HSE06 hybrid DFT predicts that CdIn₂GeN₄ [Pmn2₁] has a theoretical E_gap of 1.44 eV.

DD-RSH-CAM with spin-orbit coupling gives Ba₆La₂Ga₄O₁₅ [Cc] a theoretical E_gap of 6.51 eV.

an optimally tuned hybrid with spin-orbit coupling predicts that Mg₂HgSe₃ [Cmc2₁] has a theoretical E_gap of 2.86 eV.

r2SCAN meta-GGA gives CaLu₂O₄ [Cmcm] a theoretical E_gap of 3.48 eV.

r2SCAN meta-GGA predicts that KCuTe₂ [P4/nmm] has a theoretical E_gap of 0.00 eV.

HSE06 hybrid DFT gives NbSe2Cl2 [P-1] a theoretical E_gap of 1.87 eV.

DD-RSH-CAM with spin-orbit coupling predicts that Ag2Ga2TeSe3 [C2] has a theoretical E_gap of 1.65 eV.

Experiment gives CsCdBr3 (P63/mmc) an optical gap of 4.1 eV (experimental value quoted from earlier work). r²SCAN+rVV10 gives cubic perovskite CsCdBr₃ a theoretical E_gap of 1.45 eV.

r²SCANh gives PbMg26Se27 [Fm-3m] a theoretical E_gap of 2.98 eV.

HSE06 hybrid DFT predicts that InGa₂AlO₆ [P1̄] has a theoretical E_gap of 4.13 eV.

Experimentally, YPO4 (I41/amd) has a band gap of 8.1 eV. HSE06 hybrid DFT gives monazite-type YPO₄ a theoretical E_gap of 7.63 eV.

HSE06 hybrid DFT predicts that K₂(N₃)Br [P4/mbm] has a theoretical E_gap of 4.99 eV.

HSE06 hybrid DFT gives KAg₂TaSe₄ [Ama2] a theoretical E_gap of 2.43 eV.

r2SCAN meta-GGA gives LiEr₃Ir₂ [P4/mmm] (remark: 4f levels left out) a theoretical E_gap of 0.00 eV.

r2SCAN meta-GGA predicts that Nd₃BiO₆ [R3̄] (remark: 4f levels left out) has a theoretical E_gap of 3.12 eV.

HSE06 hybrid DFT predicts that LiSbSe₂ [Pnma] has a theoretical E_gap of 1.88 eV.

r2SCAN meta-GGA gives Ruddlesden-Popper Sr₃Cr₂O₇ a theoretical E_gap of 0.00 eV.

r²SCANh gives Ag8Cd4SnSi3S16 [I-4m2] a theoretical E_gap of 1.81 eV.

HSE06 hybrid DFT predicts that ordered Mg₀.₈Zn₀.₂O [C2/m] has a theoretical E_gap of 5.40 eV.

HSE06 hybrid DFT predicts that Tb₃Si₂S₈I [C2/c] (remark: 4f levels left out) has a theoretical E_gap of 3.38 eV.

DD-RSH-CAM with spin-orbit coupling predicts that Ag₂CdGeTeS₃ [Cm] has a theoretical E_gap of 1.39 eV.

G0W0 with spin-orbit coupling predicts that Y₃AlO₆ [Cmc2₁] has a theoretical E_gap of 6.74 eV.

When ZnInGaO4 (R-3m) is measured, the band gap is 3.27 eV (powder, optical gap). DD-r²SCANH with spin-orbit coupling gives ZnInGaO₄ [R3m] a theoretical E_gap of 4.00 eV.

HSE06 hybrid DFT predicts that CsAlTe₃ [P2₁/c] has a theoretical E_gap of 2.14 eV.